When orthorhombic GaBiO4 (gallium bismuth oxide) [Cmmm] is calculated with DFT (r2SCAN), the volume is 12 Å³ per atom. When orthorhombic InGaNBi [Pmn2_1] is calculated with hybrid DFT (HSE06), the volume is 22 Å³ per atom. When B1 NbC is calculated with DFT (LDA), the volume is 11 Å³ per atom. When it is measured, the volume is 11.16 Å³/atom (diffraction). We ran PET-OMAD-S (machine-learned potential) on orthorhombic ordered Ta0.75Nb0.25 [Cmcm] and found that its volume is 18 Å³ per atom. We ran SOGGA on tetragonal BaTiS3 (barium titanium sulfide) [P4mm] (remark: doubtful) and found that its volume is 21 Å³ per atom. When BaTiS3 (P63/mmc) is measured, the volume is 22.92 Å³/atom (diffraction). We ran OFR2 on cubic intermetallic PtAg3 [Pm-3m] and found that its volume is 16 Å³ per atom. We ran PET-OMat-S (machine-learned potential) on hexagonal Mg3BN3 ((11-20) in-plane biaxial strain of +1%) and found that its volume is 13 Å³ per atom. Measurements on unstrained Mg3BN3 (P63/mmc) find a volume of 12.46 Å³/atom (diffraction). When orthorhombic ordered In0.6Ga0.4N [Imm2] is calculated with DFT (r2SCAN), the volume is 14 Å³ per atom. When monoclinic intermetallic Y3LuCo4 [Cm] is calculated with SevenNet-l3i5 (machine-learned potential), the volume is 20 Å³ per atom. When Cu2Sb [P4/nmm] is calculated with hybrid DFT (HSE06), the volume is 16 Å³ per atom. As measured, it has a volume of 16.28 Å³/atom (diffraction). We ran DFT (PBEsol) on La2Ru3Co [R-3m] and found that its volume is 18 Å³ per atom. We ran hybrid DFT (HSE06) on orthorhombic intermetallic Pd4Al3 [Immm] and found that its volume is 15 Å³ per atom. When SiS2 [Pnnm] is calculated with vdW-DF-C09, the volume is 17 Å³ per atom. In the lab, SiS2 (I-42d) shows a volume of 21.34 Å³/atom (diffraction). When trigonal ordered ReS0.75Se1.25 [P3m1] is calculated with rev-vdW-DF2 (remark: doubtful: it relaxed to a cell whose proportions differ from the given one's by over 8%), the volume is 19 Å³ per atom. We ran MS-PBEl on rhombohedral CsRbHCl [R3m] ((0001) in-plane biaxial strain of -0.8%) and found that its volume is 38 Å³ per atom. We ran HISS on orthorhombic ordered Sc0.5Al0.5N [Cmmm] and found that its volume is 13 Å³ per atom. When rhombohedral Pb4MgS5 (lead magnesium sulfide) [R-3m] (external pressure of 2 GPa) is calculated with DFT (LDA), the volume is 22 Å³ per atom. We ran DFT (r2SCAN) on orthorhombic Ti2WSi6 (titanium tungsten silicide) [C222] and found that its volume is 14 Å³ per atom. We ran PET-MAD-S 1.6 (machine-learned potential) on tetragonal intermetallic Ba2SrAu [P4/mmm] and found that its volume is 45 Å³ per atom. We ran GFN1-xTB (tight binding) on tetragonal ordered AlP0.2As0.8 [I-4m2] and found that its volume is 22 Å³ per atom. When rhombohedral Cd2HgO3 (cadmium mercury oxide) [R-3m] is calculated with DFT (r2SCAN), the volume is 15 Å³ per atom. We ran HSE06+D3 on monoclinic ordered AlTeCl0.5Br0.5 [Cm] and found that its volume is 34 Å³ per atom. We ran DFT (PBEsol) on tetragonal intermetallic Zr4MoAl3 [I4/mmm] (remark: doubtful: it relaxed to a cell whose proportions differ from the given one's by over 8%) and found that its volume is 19 Å³ per atom. When hexagonal intermetallic PtAgZn6 [P-6m2] is calculated with DFT (r2SCAN), the volume is 14 Å³ per atom. When triclinic AsCl2Br [P1] is calculated with r2SCAN+D3(BJ), the volume is 32 Å³ per atom. When monoclinic GeHf3O8 [P2/m] is calculated with DFT (LDA), the volume is 11 Å³ per atom. We ran DFT (PBEsol) on monoclinic NiSiP2 [C2] and found that its volume is 16 Å³ per atom. We ran DFT (PBEsol) on tetragonal CaPdCuP2 (calcium palladium copper phosphide) [I-4m2] and found that its volume is 16 Å³ per atom. When LaNiZnGa2 [I-4m2] is calculated with HSEsol, the volume is 18 Å³ per atom. We ran DFT (PBEsol) on tetragonal intermetallic Cd3Pt2Au [P4/mmm] and found that its volume is 17 Å³ per atom. We ran DFT (LDA) on hexagonal CdV4GaC2 (cadmium vanadium gallium carbide) [P-6m2] and found that its volume is 12 Å³ per atom. When CuPt-ordered In0.5Ga0.5P [R3m] ((10-10) in-plane biaxial strain of +2%) is calculated with GFN1-xTB (tight binding), the volume is 25 Å³ per atom.